Simulation summary

formula	symmetry	system	theory	remark	result	experiment
Al$_2$GaN$_4$Sc	Pmm2	-	r²SCAN	-	volume per atom 11.6 Å³ per atom	-
Cu$_3$S$_4$Sb	P-43m	-	r²SCAN	-	volume per atom 19.4 Å³ per atom	Cu3S4Sb (I-42m): volume = 19.49 Å³/atom (diffraction)
GeTa$_2$Ti$_3$	R-3m	using the Ta$_2$V$_3$Ge cell parameters	GGA-PBEsol	doubtful	ρ(300 K) 165.3 μΩ cm	-
GaAl3P2As2	Amm2	-	HSE06	-	calculated minimum direct band gap 2.167 eV	-
VMoAs2	P-3m1	-	HSE06	-	electronic DOS in a window of about ±0.2 eV centered on the Fermi energy 0.440 states/eV per atom; average band velocity magnitude at E$_F$ 4.201 10⁵ m/s; shear modulus (VRH average) 124.1 GPa; polycrystalline Young's modulus (Hill) 305.5 GPa; c$_{11}$ 273.6 GPa; c$_{12}$ 108.9 GPa	-
ordered Mg$_{0.5}$Zn$_{0.5}$O	Pmmn	-	r²SCAN	-	volume per atom 9.5 Å³ per atom	-
Au$_2$Ta	P6$_3$/mmc	using the TaRh$_2$ cell parameters	optPBE-vdW	-	calculated E$_g$ 0.00 eV	-
CoS$_4$Sb	C2/m	using the CoAsS$_4$ cell parameters	r²SCAN+rVV10	-	calculated E$_g$ 0.76 eV	-
AlMo$_2$Rh	P4/mmm	-	optB88-vdW	-	formation energy per atom -0.26 eV per atom	-
Pd$_2$Ti	Fmmm	-	SOGGA	-	volume per atom 14.8 Å³ per atom	-
Hg$_3$Se$_2$Te$_2$Zn	R3m	-	r²SCAN	without LO-TO splitting	highest optical phonon frequency at Γ 182 cm^-1	-
B$_2$PtRh	I-4m2	under 3 GPa pressure	GGA-PBEsol	-	lowest zone-centre optic mode frequency (negative when imaginary) 118.1 cm^-1	-
Al$_3$TaTi$_2$	Pmmm	-	HSE12s	-	volume per atom 16.2 Å³ per atom	-
Co$_4$Si$_4$TaZr	Cmmm	(001) biaxial strain, ε = -0.8%	r²SCAN+SOC	-	electronic DOS in a window of about ±0.2 eV centered on the Fermi energy 0.404 states/eV per atom; E$_{strained}$ − E$_{unstrained}$ 2.474 meV per atom; mean in-plane stress (negative in compression) -3.886 GPa	-
Al$_3$Ge$_2$PdSr$_3$	P-62m	-	MACE-MPA-0 (machine-learned potential)	-	shear modulus (VRH average) 26.30 GPa; polycrystalline Young's modulus (Hill) 66.95 GPa; c$_{11}$ 64.66 GPa; c$_{12}$ 35.18 GPa; c$_{13}$ 35.03 GPa; c$_{33}$ 115.3 GPa	-
F$_2$Lu$_2$OSe	R-3m	(11-20) biaxial strain, ε = +2%	r²SCAN	-	E$_{strained}$ − E$_{unstrained}$ 6.914 meV per atom; mean in-plane stress (negative in compression) 3.555 GPa	-